First-principles data

When MoRuScO₆ (No. 113) is calculated with r²SCAN, the formation enthalpy is -2.27 eV/atom.
When GeSe₂ (No. 137) (NSP calculation) is calculated with r2SCAN+rVV10, the formation enthalpy is -0.27 eV/atom. When GeSe2 (P21/c) is measured, the formation enthalpy is -102 kJ/mol (by combustion calorimetry in fluorine).